First-principles data

When a nanosheet of MoWReS5Se is calculated with WC (remark: doubtful), the work function is 4.11 eV.
When the (11-20) facet of rhombohedral PdAu in R-3m (4.3 Å slab) is calculated with CHGNet 0.3.0 (machine-learned potential), the surface energy is 0.86 J/m².
We ran r²SCAN on orthorhombic CaPdAuSi2 in F222 and found that its calculated band gap is 0.00 eV.
We ran PBE+D3 on the (010) facet of monoclinic ordered Ga1.5Al0.5S3 in Cm (3.7 Å slab) and found that its ionization energy is 5.46 eV.
We ran GGA-PBE on the (111) facet of α-germanium (H-terminated 16.6 Å slab) and found that its electron affinity is 4.24 eV.
When a neutral vacant In site (Va_In) (site 2 of 3) in orthorhombic In5AlSb6 in Pmm2 (24-site supercell) is calculated with GGA-PBEsol, the mean outward shift of the defect site's first shell of neighbours is -0.442 Å and the largest shift of a host atom is 0.532 Å.
When a nanosheet of rhombohedral GST124 in R3m (number of layers: 1) is calculated with r²SCAN+rVV10 (remark: doubtful), the ionization energy is 5.29 eV.
When a nanosheet of berndtite (tin disulfide) in P-3m1 (4 ML) is calculated with LAK, the ionization energy is 7.08 eV. As measured, SnS2 (P-3m1) has an ionisation energy of 6.44 eV (single crystal, 300 K, slight surface contamination, possible band bending, XPS).
We ran GGA-PBEsol on Al substituting for Si in Si4Ge3C in P-43m (6.25% Al) and found that its lattice constant a is 5.241 Å, its mean distance from the doped site to its nearest neighbour is 2.061 Å and its change in volume per atom is 0.490 %.
We ran r²SCAN+SOC on tetragonal gallium antimonide in P4/nmm (remark: doubtful: it relaxed to a cell whose proportions differ from the given one's by over 8%) and found that its calculated band gap is 0.00 eV. In the lab, GaSb (zinc blende, F-43m) shows a band gap of 0.72 eV (300 K, optical absorption).
When the (110) surface of W2CoNi in Pmmm (6.5 Å film) is calculated with GGA-PBE, the mean distance to the nearest neighbour is 2.577 Å, the distance between the film's outermost nuclei is 4.301 Å and the shortest distance between two atoms is 2.564 Å.
When the (001) facet of tetragonal tungsten disilicide in I4/mmm (15.7 Å slab) is calculated with PET-OMat-S (machine-learned potential), the surface energy is 2.27 J/m².
We ran GGA-PBEsol on the (0001) facet of hexagonal MoSn2 in P6_222 (7.4 Å slab) and found that its surface energy is 1.30 J/m².
When W3Ge2Si4 in Fmm2 is calculated with rev-vdW-DF2 (remark: doubtful: it includes the strain energy of another functional's geometry), the formation energy is -0.16 eV per atom.
We ran r²SCAN on P substituting for C in TaNbC2 in R-3m (1 in 14) and found that its lattice constant a is 3.199 Å, its lattice constant c is 15.68 Å, its mean distance from the doped site to its 6 nearest neighbours is 2.437 Å and its change in volume per atom is 3.357 %.
We ran GGA-PBE on a neutral Ti antisite on the Zr site (Ti_Zr) in trigonal ZrTi2N3 in P-3m1 (24-site supercell) and found that its density of states within about 0.4 eV of the Fermi level is 0.415 states/eV per atom.
We ran revTPSS on a nanosheet of monoclinic Sn2GeSe6 in C2/m (2 ML) and found that its electron affinity is 5.54 eV.
When a sheet of MoReS4 in Cm (2 layers) is calculated with PBE+D3(BJ), the cleavage energy is 0.59 J/m².
When Pt substituting for Au in AuGa in Pnma (6.25% Pt) is calculated with GGA-PBE, the lattice constant a is 6.264 Å, the lattice constant b is 3.613 Å, the lattice constant c is 6.478 Å, the mean distance from the doped site to its 10 nearest neighbours is 2.831 Å and the change in volume per atom is -1.101 %.
When a Zr-on-Ta substitution (Zr_Ta) in cubic ordered Ta0.5Nb0.5Cr2 in F-43m (on 1 of 4 sublattice sites) is calculated with GGA-PBEsol, the lattice constant a is 6.884 Å, the mean distance from the doped site to its 16 nearest neighbours is 2.904 Å and the change in volume per atom is 1.047 %.
When CdSnSiGeO7 in P1 is calculated with MACE-MPA-0 (machine-learned potential), the volume is 12.9 Å³ per atom.
We ran GGA-PBEsol on Rb2KNaS6 in Cm and found that its electron effective mass is 0.60 electron masses.
When a neutral vacant Ta site (Va_Ta) in orthorhombic ordered Ta0.25Nb0.75N in Pmm2 (32-site supercell) is calculated with r²SCAN, the density of states within about 0.4 eV of the Fermi level is 0.238 states/eV per atom.
We ran GGA-PBEsol on rhombohedral MoSiC2 in R3m and found that its density of states within about 0.4 eV of the Fermi level is 0.475 states/eV per atom.
When GaN in R-3m is calculated with HSE06@PBE, the calculated band gap is 1.73 eV. Experimentally, GaN (P63mc) has a band gap of 3.36 eV (300 K, direct).
When the (100) facet of anti-rutile dititanium nitride (12.4 Å slab) is calculated with RPBE (remark: doubtful: it includes the strain energy of another functional's geometry), the surface energy is 2.52 J/m².
We ran r²SCAN on ThFe2 in Fd-3m and found that its lattice constant a is 7.479 Å.
We ran PBE+D3(BJ) on hexagonal ordered In0.5Ga0.5Te in P-6m2 and found that its lattice constant a is 4.199 Å, its lattice constant c is 16.92 Å, its density is 5.652 g/cm³, its mean distance to the nearest neighbour is 2.694 Å and its mean distance from Ga to its 4 nearest neighbours is 2.647 Å.
We ran GGA-PBEsol on the (010) facet of monoclinic PtPdSe4 in P2_1/c (5.9 Å slab) and found that its ionization energy is 5.21 eV.
When tetragonal ordered InP0.75Sb0.25 in I-42m is calculated with GGA-PBEsol, the shear modulus (Hill average) is 28.59 GPa, the Young's modulus (Hill average) is 73.87 GPa, the elastic constant C11 is 84.50 GPa, the elastic constant C12 is 46.50 GPa, the elastic constant C13 is 46.68 GPa and the elastic constant C33 is 83.88 GPa.
When FeCoNi in P3m1 is calculated with PET-OMat-S (machine-learned potential) (remark: without LO-TO splitting), the highest zone-center phonon is 269 cm⁻¹.
When tetragonal Ba4HfZrSi4O16 in P4 is calculated with LDA, the volume is 14.6 Å³ per atom.